DFT results

compound & symmetry & case & experiment & theory & remark & highest Γ-point phonon frequency [cm^-1] \\
\hline
t-lanthanum vanadate & - & - & LaVO4 (P21/c): highest zone-centre phonon 882 cm⁻¹ (single crystal, polarized Raman) & HSE06 & without LO-TO splitting & 910 \\
CuSiO3 & Pmma & +1.5% uniaxial strain along [010] & - & HSE06+D3(BJ) & not the ground state; without LO-TO splitting & 1119 \\
ScCaLiF₆ & P3 & - & - & PBEsol & without LO-TO splitting & 456 \\
bismuth sulfide bromide & P2₁/m & (100) biaxial strain, ε = +1.6% & BiSBr (Pnma): highest zone-centre phonon 287 cm⁻¹ (at room temperature, by Raman spectroscopy, on crystals) & HSE06+D3 & without LO-TO splitting & 287 \\